Calculated properties

DFT (PBEsol) run on Ti2SiGeN4O2 (P1) finished: V/N = 14.8 Å3/atom
PET-MAD-S 1.6 (machine-learned potential) run on Hf3ZrCN3 (Pmm2) finished: V/N = 12.0 Å3/atom
MACE-MPA-0+D3(BJ) (machine-learned potential) run on In4 S2 Se1 Te1 (P3m1, no. 156), +1% (0001) biaxial strain finished: V/N = 30.3 Å3/atom
PET-MAD-S 1.6 (machine-learned potential) run on Mo1 N2 W1 (P-6m2, no. 187) finished: V/N = 10.1 Å3/atom
DFT (PBEsol) run on O6 Pb1 Sr1 Ti2 (Pmm2, no. 25), +0.8% (100) biaxial strain finished: V/N = 12.3 Å3/atom
rigid-ion Morse (force field) run on Mg2Co3O5 (Imm2) finished: V/N = 12.1 Å3/atom
DFT (PBE) run on Nb1 Ti5 (Pmm2, no. 25), -2% (001) biaxial strain finished: V/N = 17.0 Å3/atom
r2SCAN meta-GGA run on α-CsPbBr3 finished: V/N = 42.0 Å3/atom; vs lab value: volume = 40.45 Å³/atom (diffraction)
DFT (PBEsol) run on CoCuAl2 (Cmme) finished: V/N = 12.2 Å3/atom
PET-OMat-S (machine-learned potential) run on As2 Ti1 Zr1 (P-6m2, no. 187), P-6m2-ordered, unlike-pair fraction 9% finished: V/N = 19.0 Å3/atom
GFN1-xTB (tight binding) run on Ga3Al3NP5 (Pmm2) finished: V/N = 20.3 Å3/atom
GFN1-xTB (tight binding) run on ZrTi5N6 (C2/m), +2% biaxial strain in the (001) plane finished: V/N = 9.5 Å3/atom